[PBE+U] AlGd2Ge3 [Pnma, orthorhombic]: highest spin moment of any atom = 6.950 Bohr magnetons
[PBE+U] InNaO6V2 [C2/c, monoclinic]: highest spin moment of any atom = 0.000 Bohr magnetons
[r²SCAN] LiMn3NaO7 [Fmmm, orthorhombic]: highest spin moment of any atom = 2.900 Bohr magnetons
[r²SCAN] Rb3KMn2O6 [P63/mcm]: highest spin moment of any atom = 3.210 Bohr magnetons
[PBE+U] BaLaMn2O6 [P4/mmm, tetragonal]: highest spin moment of any atom = 3.630 Bohr magnetons
[GGA-PBEsol] CaNiO6Si2 clinopyroxene: highest spin moment of any atom = 1.646 Bohr magnetons
[r²SCAN] CrO4SiTl [P213, cubic]: highest spin moment of any atom = 2.750 Bohr magnetons
[GGA-PBEsol] MgMnO3 ilmenite: highest spin moment of any atom = 2.650 Bohr magnetons [experiment: ordered moment 2.527 μB (for Mn, 3 K, powder neutron diffraction)]
[PBE+U] CaCo3F12K4 [P-1, triclinic]: highest spin moment of any atom = 2.790 Bohr magnetons
[r²SCAN] CoZn2Sb2O8 [C2/c]: highest spin moment of any atom = 2.720 Bohr magnetons
[GGA-PBE] Co3Si7Zr [R-3c, rhombohedral]: highest spin moment of any atom = 0.000 Bohr magnetons
[GGA-PBE] As3CoMn5Si [Cmc21, orthorhombic]: highest spin moment of any atom = 2.380 Bohr magnetons